Calculated properties

* hexagonal SrHOI (P63mc, No. 186), under biaxial strain of -3% in the (0001) plane: HSE06 hybrid DFT calculated band gap 4.45 eV
* MgNb2B6 (P6/mmm): vdW-DF-cx calculated band gap 0.00 eV
* tetragonal ZrAgGa5 intermetallic (P4/mmm, No. 123): PET-OMat-S (machine-learned potential) formation energy -0.17 eV/atom
* rhombohedral In2Al3As3P2 (R3m, No. 160): rSCAN (remark: doubtful: it includes the strain energy of another functional's geometry) formation energy -0.54 eV/atom
* tetragonal TiPtAl2 intermetallic (P4/mmm, No. 123): EAM (force field) (remark: doubtful: it relaxed to a cell whose proportions differ from the given one's by over 8%) elastic constant C44 41.71 GPa, Poisson's ratio (Hill average) 0.372, longitudinal speed of sound in a polycrystal 4.743 km/s, transverse speed of sound in a polycrystal 2.143 km/s, elastic Debye temperature 285.0 K
* hexagonal CrSi2, under biaxial strain of -1% in the (0001) plane: PET-OMat-S (machine-learned potential) energy relative to the unstrained cell 2.925 meV/atom, mean in-plane stress, positive in tension -4.047 GPa
* TaPtSi (Pnma): PET-OMAD-S (machine-learned potential) shear modulus (Hill average) 69.42 GPa, Young's modulus (Hill average) 187.9 GPa, Poisson's ratio (Hill average) 0.354, longitudinal speed of sound in a polycrystal 4.521 km/s, transverse speed of sound in a polycrystal 2.151 km/s, elastic Debye temperature 292.7 K; vs measured: Debye temperature 318 K (polycrystal, calorimetric, low-temperature specific heat)
* orthorhombic TaMo5 intermetallic (Cmmm, No. 65), under 15 GPa pressure: r2SCAN+D3(BJ)-ATM volume 15.1 Å³/atom
* Sc2ZnIn (Fm-3m): HSE06 hybrid DFT volume 20.7 Å³/atom
* rhombohedral MgZn4S2Se3 (R3m, No. 160): HSE06 hybrid DFT formation energy -1.02 eV/atom
* tetragonal ZrIr2Ni intermetallic (P4/mmm, No. 123): HSE12s elastic constant C13 196.6 GPa, elastic constant C33 401.1 GPa, elastic constant C44 161.4 GPa, Poisson's ratio (Hill average) 0.276, longitudinal speed of sound in a polycrystal 5.385 km/s, transverse speed of sound in a polycrystal 2.997 km/s
* tetragonal aluminum indium oxide (AlInO2) (I4mm, No. 107): r2SCAN meta-GGA highest zone-centre vibration of the computed cell 713.8 cm⁻¹, energy of mixing from InO and AlO in the I4/mmm structure -37.52 meV/atom